Computed values

Compound	Symmetry	System	Functional	Theoretical direct band gap [eV]	lab value
BaO6PbTi2	Pmm2	-	GGA-PBEsol	2.113	-
GaO6Sr2Ta	I4/m	+1% biaxial strain parallel to (001)	WC	4.017	-
MoS3SeW	P3m1	-	LDA	1.606	-
Hf3Si3N8	C2	-	GGA-PBE	1.724	-
Cd5S6Zn	P3m1	(0001) in-plane biaxial strain of +1%, no out-of-plane cell relaxation	HSE	2.325	-
ordered Ge0.25Si0.75	R3m	-3% biaxial strain parallel to (0001)	GW (G0W0 from PBE)	2.027	-
MgCd2BeTe4	Cm	-	PBE0@PBE	2.729	-
cubic ClCsO4	-	-	PBE0@PBE	7.986	-
YScAl2N4	Pmm2	-4.5% uniaxial strain along [100], other dimensions held	LDA	0.625	-
ordered Ge0.5Si0.5O2	Cmmm	-	mBJ	4.819	-
zinc-blende BP	F-43m	+1.6% biaxial strain parallel to (001)	PBE0@PBE	4.677	BP (F-43m): smallest direct gap = 4.25 eV (film, photo- and electroreflectance)
ordered Mg0.5Zn0.5O	P4/mmm	uniaxially strained by +2% along [100], zero transverse strain	LDA	2.897	Mg0.5Zn0.5O (alloy, P63mc): band gap = 4.5 eV (film)
antifluorite Cl6K2Pt	-	-	HSE06@PBE	3.147	-
Br3Cs2I3Pb2	Pmmm	-	HSE06@PBE	1.640	Br3Cs2I3Pb2 (alloy, Pnma): band gap = 2.17 eV (film, 295 K, optical absorption)
Cd3Mg3S4Se2	Cm	-	PBE0@PBE	2.182	-
Li2InAlSe4	I-4	-	GGA-PBEsol	2.161	-